First-principles data

LDA predicts that YScGe2O7 (C2) (remark: doubtful: it includes the strain energy of another functional's geometry) has a formation energy per atom of -2.9 eV/atom.

PBEsol gives PtRuW2 (Pmmm) a formation energy per atom of -0.1 eV/atom.

PBEsol gives As2In5N2P (R3m) a mean density of states in a window of roughly ±0.2 eV centred on EF of 0.086 states/eV per atom.

PBEsol gives LuMn2Sn2 (I4/mmm) (on the lattice of LuMn2Ge2) a mean density of states in a window of roughly ±0.2 eV centred on EF of 0.513 states/eV per atom, a spin polarisation of the electronic states near the Fermi level of -20.17 % and a highest spin magnetic moment among all atomic sites of 1.906 μ_B.

PBEsol predicts that As2CsGe2K (P3m1) has a median energy of optical transitions of 2.988 eV.

GLLB-SC predicts that BrClH2O2PbSr (P3m1) has an effective mass of electrons of 0.61 m0.

LDA predicts that S4Te2Zr3 (P-3m1) (remark: doubtful: it includes the strain energy of another functional's geometry) has a formation energy per atom of -1.4 eV/atom.

PBEsol gives C2SiTi (P6_3mc) a hole effective mass (harmonic mean over directions) of 0.739 m0, a G_VRH of 76.13 GPa, an E_Hill of 201.0 GPa, a C11 of 342.9 GPa and a C12 of 124.5 GPa.

PBEsol gives AgLa4O7 (C2/m) a mean density of states in a window of roughly ±0.4 eV centred on EF of 0.057 states/eV per atom.

r2SCAN+D3(BJ)-ATM predicts that SSbSc2 (Pmmn) has a mean density of states in a window of roughly ±0.2 eV centred on EF of 0.460 states/eV per atom.

PET-OMat-S (machine-learned potential) gives Pd7Cd (Fm-3m) (+2.4% biaxial strain in the (110) plane, other dimensions held) an E_strained − E_unstrained of 16.79 meV/atom and an avg. in-plane stress (+ = tension) of 6.669 GPa.

HSE06 gives CoFe2Mn3 (P2/m) (-0.5% biaxial strain in the (010) plane) a mean density of states in a window of roughly ±0.4 eV centred on EF of 0.345 states/eV per atom and a highest spin magnetic moment among all atomic sites of 3.499 μ_B.

r2SCAN gives C3GeSi2 (Cm) (Cm order with 36% unlike pairs) a V/N of 11 Å³ per atom.

r2SCAN+D3(BJ) predicts that BrI2Ti (Ama2) (+2% uniaxial strain along [010]) has a cell parameter a of 6.500 Å, a b of 7.172 Å, a lattice parameter c of 11.96 Å, a ρ of 4.545 g/cm³, a mean nearest-neighbor separation of 2.689 Å and a shortest I–neighbor distance in the first coordination shell of 2.783 Å.

SevenNet-l3i5 (machine-learned potential) predicts that Ir3Ni3W2 (P-6m2) has a C44 of 77.84 GPa, a ν (Hill average) of 0.352, a longitudinal wave speed cL in a polycrystal of 5.116 km/s, a polycrystalline transverse sound velocity of 2.444 km/s and a Debye temperature from elastic constants of 343.1 K.

BEEF-vdW gives Co2GaV (Pm-3m) a mean density of states in a window of roughly ±0.4 eV centred on EF of 0.825 states/eV per atom, a spin polarisation of the electronic states near the Fermi level of 46.11 % and a highest spin magnetic moment among all atomic sites of 0.846 μ_B.

r2SCAN predicts that Al5As5InN (P3m1) has a V/N of 22 Å³ per atom.

PBEsol predicts that Fe2NiO6Ti (R3) has a net magnetic moment μ of 0.4 μB/atom.

In experiments on Fe2GeO4 (Fd-3m), the ordered moment is 3 μB (for Fe, give or take 0.1, in a non-coplanar order with six propagation vectors, by neutron diffraction, on a single crystal). r2SCAN gives spinel Fe2GeO4 a mean density of states in a window of roughly ±0.4 eV centred on EF of 0.370 states/eV per atom, a spin polarisation of the electronic states near the Fermi level of -98.85 % and a highest spin magnetic moment among all atomic sites of 3.636 μ_B.

r2SCAN gives NbO7Y3 (Cmcm) a hole effective mass (harmonic mean over directions) of 2.023 m0.

vdW-DF-cx predicts that ordered GaTe0.5Se0.5 (P3m1) (P3m1 order with 0% unlike pairs) (remark: doubtful: it includes the strain energy of another functional's geometry) has a total energy with respect to the P-6m2 configuration with 33% unlike-atom pairs of 0.178 meV/atom.

In experiments on unstrained MoN (P63mc), the band gap is 0 eV (a metal, no gap). MGGAC gives MoN (Pnma) (-0.8% uniaxial strain along [001]) a calculated band gap of 0.0 eV.

PBEsol predicts that MnO4V (Pmc2_1) has a net magnetic moment μ of 0.6 μB/atom.

HSE06 predicts that Ga4P3As (I-42m) (on the lattice of Ga4P3Sb) has a calculated lowest direct bandgap of 1.924 eV and a median energy of optical transitions of 5.075 eV.

PBEsol gives H2SSr2 (P-3m1) (+4.5% shear strain between [1-100] and [0001]) a calculated band gap of 1.6 eV.

PBEsol predicts that Ag2GdZn (C2/c) has a mean density of states in a window of roughly ±0.2 eV centred on EF of 0.553 states/eV per atom, a spin polarisation of the electronic states near the Fermi level of -18.02 % and a highest spin magnetic moment among all atomic sites of 6.975 μ_B.

PBEsol predicts that Ca3CuRh (P2_1/m) (+1.6% biaxial strain in the (100) plane, other dimensions held) has an E_strained − E_unstrained of 3.460 meV/atom and an avg. in-plane stress (+ = tension) of 1.634 GPa.

PBEsol predicts that Al3CoNb2 (R-3m) has a V/N of 15 Å³ per atom.

LDA predicts that skippenite (Bi2Se2Te) (R-3m) (+3.6% uniaxial strain along [0001]) has a strong-absorption edge at α = 10 × 10⁴ cm⁻¹ of 1.250 eV, a R(589 nm) of 60.12 %, a 589 nm refractive index of 5.410, an Im(ñ) at 589 nm of 3.631, a 193 nm refractive index of 1.003 and an Im(ñ) at 193 nm of 1.188.

TASK gives InO3Si (P-31m) (-3% uniaxial strain along [1-100], other dimensions held) a hole effective mass (harmonic mean over directions) of 1.029 m0.

BLYP gives Te3Ti (P4/mmm) a calculated band gap of 0.0 eV.

r2SCAN predicts that Ag9NiTa2 (P4/mmm) has a mean density of states in a window of roughly ±0.4 eV centred on EF of 0.785 states/eV per atom and a spin polarisation of the electronic states near the Fermi level of 13.45 %.